Calculated properties

r2SCAN+U gives La2NiO4 [Immm] an atomic volume of 14.5 Å^3/atom. In the lab, La2NiO4 (Cmce) shows a volume of 13.39 Å³/atom (diffraction).
HSE gives Cl4O4Rb2 [I-42m] an atomic volume of 25.8 Å^3/atom.